DFT results

Within GFN1-xTB (tight binding), wurtzite SiGe (space group P63mc) is found to have a G_VRH of 37.59 GPa, a Hill-averaged Young's modulus of 96.75 GPa, a relative total energy (I-4m2 phase taken as zero) of 33.38 meV atom⁻¹, a ν (Hill average) of 0.287 and an empirically predicted hardness HV of 5.676 GPa. Cd3SSeTe (space group P3m1, no. 156) (+1.5% (0001) biaxial strain) was studied in DFT-r2SCAN, where its mean atomic volume equals 30.2 Å³ per atom. Within GLLB-SC, CuPt-ordered InGaP2 (space group R3m) is found to have a computed band gap of 1.23 eV. Experimentally, InGaP2 (R3m) has a band gap of 1.85 eV (CuPt-ordered, 298 K, ordered alloy, smallest gap observed). Within HSE06@PBE, ordered Mg0.5Zn0.5O (space group R-3m, no. 166) (-2% (0001) biaxial strain) is found to have a computed band gap of 4.32 eV. As measured, Mg0.5Zn0.5O (alloy) has a band gap of 4.5 eV (film). perovskite cesium cadmium fluoride (+2% strain applied along the [110] axis) was studied in DFT-PBE, where its strain energy equals 1.377 meV atom⁻¹ and its longitudinal stress in uniaxial tension (+) or compression (−) equals 1.170 GPa. hexagonal diamond Si (space group P63/mmc) was studied in mBJ, where its computed direct gap Eg,dir equals 1.734 eV. When Si (Fd-3m) is measured, the smallest direct gap is 3.4 eV (300 K). AgMgAuSn (space group F-43m, no. 216) was studied in revPBE, where its formation enthalpy equals -0.20 eV/atom. BaPbTiSnO6 (space group P42/mmc, no. 131) (-2.4% strain applied along the [001] axis) was studied in CHGNet 0.3.0 (machine-learned potential), where its strain energy equals 4.235 meV atom⁻¹ and its longitudinal stress in uniaxial tension (+) or compression (−) equals -4.398 GPa. CdSnHg2S4 (space group Pmmm) was studied in PET-MAD-S 1.6 (machine-learned potential), where its G_VRH equals 23.20 GPa, its Hill-averaged Young's modulus equals 62.48 GPa, its ν (Hill average) equals 0.346, its vL (polycrystal) equals 3.677 km s⁻¹, its polycrystalline transverse sound velocity equals 1.782 km s⁻¹ and its Debye temperature ΘD from the average sound velocity equals 214.1 K. MnCo2 (space group P-3m1, no. 164) (under an applied pressure of 7.5 GPa) was studied in DFT (LDA), where its DOS within ~0.2 eV of EF equals 1.447 states/eV per atom and its average vF equals 3.036 10⁵ m/s. Within DFT-PBE, AlBN2 (space group P3m1, no. 156) (-3.6% (0001) biaxial strain) is found to have a mean atomic volume of 7.9 Å³ per atom. Within DFT-PBEsol, LaHgGa (space group P-6m2) is found to have a formation enthalpy of -0.61 eV/atom. Within DFT-PBE, ferrous sulfide (space group P63/mmc, no. 194) (under an applied pressure of 2 GPa) (remark: doubtful) is found to have a DOS within ~0.2 eV of EF of 0.992 states/eV per atom and an average vF of 2.683 10⁵ m/s. TiNbO4 (space group P-4m2) (on the lattice of TiGeO4) was studied in DFT-PBE, where its mean nearest-neighbour distance equals 1.911 Å and its mean distance between the niobium site and the 4 closest atoms equals 1.913 Å. bcc cobalt was studied in revPBE (remark: doubtful: the cell is unstable against strain in DFT), where its stiffness matrix element C11 equals 181.6 GPa, its stiffness matrix element C12 equals 193.2 GPa and its stiffness matrix element C44 equals 128.2 GPa. ordered Sc0.5Al0.5N (space group I41/amd, no. 141) (+1.6% biaxial strain in (001), no Poisson relaxation) was studied in DFT-PBEsol, where its computed band gap equals 0.94 eV. A two-dimensional (2D) nanosheet of SnPt3S8 was studied in DFT-PBE, where its VBM depth below vacuum equals 6.19 eV. MgZn6O7 (space group Cm, no. 8) (+1.5% biaxial strain in (001), no Poisson relaxation) was studied in DFT-PBE, where its CBM effective mass equals 0.16 m₀. Within DFT-r2SCAN, ZrWO5 (space group Pm) (+2% biaxial strain in the (001) plane) (remark: doubtful) is found to have a CBM effective mass of 0.80 m₀. Within PBE0@PBE, W2Mo2SSe7 (space group P3m1, no. 156) is found to have a computed band gap of 1.68 eV. Within PBE+D3(BJ), barium tetrafluorostannate (space group P4/nmm, no. 129) (+1% strain applied along the [110] axis) is found to have a unit-cell edge length a of 4.415 Å, a lattice parameter c of 10.83 Å, a D_calc of 5.223 g/cm³, a mean nearest-neighbour distance of 2.344 Å, a minimum distance from F to its nearest neighbors of 2.093 Å and a maximum distance from F to its first-shell neighbors of 2.641 Å. When unstrained BaSnF4 (P4/nmm) is measured, a = 4.356 Å (powder, X-ray diffraction). When unstrained BaSnF4 (tetragonal, P4/nmm) is measured, the density is 5.15 g/cm³ (X-ray density). Within DFT-PBE, BaPbH6 (space group R-3m, no. 166) (remark: doubtful) is found to have a DOS within ~0.2 eV of EF of 0.026 states/eV per atom. cubic perovskite potassium magnesium trifluoride was studied in WC, where its computed band gap equals 6.85 eV. Within DFT-r2SCAN, stannic oxide (space group P42/nmc, no. 137) is found to have a mean atomic volume of 11.4 Å³ per atom. When SnO2 (P42/mnm) is measured, the volume is 11.97 Å³/atom (diffraction).